Simulation summary

Calculations on sodium ferrite (C2/m, No. 12) (-2% (001) biaxial strain) with PBEsol yield a magnetic moment of 0.00 μ_B/atom. In experiments on unstrained NaFeO2 (R-3m), the saturation moment per atom is 1.25 μB (in a saturating field, pulsed-field magnetization to 25 T).
With PBEsol, we obtain for CrAgSr2O4 (P4/mmm, No. 123) (remark: not the ground state) a magnetic moment of 0.48 μ_B/atom.
Calculations on Sn2Co3Mn3 (P-4m2, No. 115) (-2.4% biaxial (001) strain at constant perpendicular cell length) with WC yield a magnetic moment of 1.29 μ_B/atom.
With HSE06, we obtain for manganese sulfide (Fm-3m, No. 225) a magnetic moment of 2.37 μ_B/atom.
With r2SCAN, we obtain for V8NaO13 (P1, No. 1) a magnetic moment of 0.03 μ_B/atom.
With PBE, we obtain for Ni3Co3Fe2 (P-4m2, No. 115) (-3% (001) biaxial strain) a magnetic moment of 1.50 μ_B/atom.
Calculations on RuCoNi (C2/m) (-1.5% uniaxial strain along [010]) with PBEsol yield a magnetic moment of 0.59 μ_B/atom.
Calculations on nickel selenide (R-3m, No. 166) with PBE yield a magnetic moment of 0.00 μ_B/atom.